ZrTaNi2Ge4 (P4mm)
functional: r²SCAN
lattice constant a: 3.721 Å
c: 8.904 Å
theoretical density: 9.161 g cm⁻³
average nearest-neighbor distance: 2.532 Å
shortest bond length from Ge to its first coordination sphere: 2.357 Å
maximum first-shell Ge–neighbour separation r_max: 2.866 Å

gamma-ZrH, +0.8% isotropic strain within the (001) plane
functional: r²SCAN
lattice constant a: 3.279 Å
c: 4.925 Å
theoretical density: 5.786 g cm⁻³
average nearest-neighbor distance: 2.050 Å
shortest bond length from Zr to its first coordination sphere: 2.050 Å
maximum first-shell Zr–neighbour separation r_max: 2.050 Å
experiment: unstrained ZrH (P42/mmc): a = 3.243, c = 4.948 Å (diffraction)

TlIrCrO6 (P312)
functional: r²SCAN
remark: doubtful
lattice constant a: 5.108 Å
c: 4.736 Å
theoretical density: 8.449 g cm⁻³
average nearest-neighbor distance: 1.968 Å

Mg2AgO6I (R3), R3 order with 25% unlike pairs
functional: r²SCAN
lattice constant a: 5.370 Å
c: 13.44 Å
theoretical density: 5.630 g cm⁻³
average nearest-neighbor distance: 1.960 Å

W6SeS3 (Amm2)
functional: r2SCAN+rVV10
lattice constant a: 4.160 Å
b: 4.159 Å
c: 19.60 Å
theoretical density: 12.52 g cm⁻³
average nearest-neighbor distance: 2.536 Å

K4NaLiB2P4 (Cm)
functional: r²SCAN
lattice constant a: 12.17 Å
b: 4.917 Å
c: 11.99 Å
theoretical density: 1.778 g cm⁻³
average nearest-neighbor distance: 2.389 Å
β (conventional cell): 120.3 °

Sc2Ni8ZnAu (P-4m2)
functional: r²SCAN
lattice constant a: 4.756 Å
c: 6.732 Å
theoretical density: 8.964 g cm⁻³
average nearest-neighbor distance: 2.492 Å

Na2Pd3O4 (Immm)
functional: r²SCAN
lattice constant a: 3.059 Å
b: 5.467 Å
c: 13.11 Å
theoretical density: 6.503 g cm⁻³
average nearest-neighbor distance: 2.113 Å
experiment: density = 6.5 g/cm³ (orthorhombic, X-ray density, X-ray diffraction)

Cd3Hg5O8 (P1), at 8 GPa
functional: r2SCAN+D3(BJ)
lattice constant a: 5.935 Å
b: 5.963 Å
c: 6.630 Å
theoretical density: 11.22 g cm⁻³
average nearest-neighbor distance: 2.124 Å
shortest bond length from Cd to its first coordination sphere: 2.256 Å

Pu2O2S (P-3m1)
functional: PBEsol
lattice constant a: 3.811 Å
c: 6.542 Å
theoretical density: 11.14 g cm⁻³
average nearest-neighbor distance: 2.399 Å
shortest bond length from S to its first coordination sphere: 2.839 Å
maximum first-shell S–neighbour separation r_max: 2.839 Å
experiment: a = 3.92, c = 6.76 Å (La2O3 type), density = 9.95 g/cm³ (X-ray)

Pt3O8 (R-3)
functional: r²SCAN
lattice constant a: 7.044 Å
c: 8.194 Å
theoretical density: 10.09 g cm⁻³
average nearest-neighbor distance: 1.950 Å
shortest bond length from O to its first coordination sphere: 1.931 Å
maximum first-shell O–neighbour separation r_max: 2.036 Å

AgPtB (P-3m1)
functional: r²SCAN
lattice constant a: 2.971 Å
c: 21.03 Å
theoretical density: 12.96 g cm⁻³
average nearest-neighbor distance: 2.239 Å
shortest bond length from Pt to its first coordination sphere: 2.180 Å
maximum first-shell Pt–neighbour separation r_max: 2.202 Å